Calculated properties

According to GFN1-xTB (tight binding), trigonal B₂NP (P3m1, trigonal) (+0.8% uniaxial strain along [1-100]) has a cell volume per atom of 9.0 Å^3/atom.
At the PBE level, fluorite-type PtGa₂ (Fm-3m, cubic) (-2% biaxial strain in the (110) plane) shows a cell volume per atom of 17.9 Å^3/atom. As measured, unstrained PtGa2 (Fm-3m) has a volume of 17.21 Å³/atom (diffraction).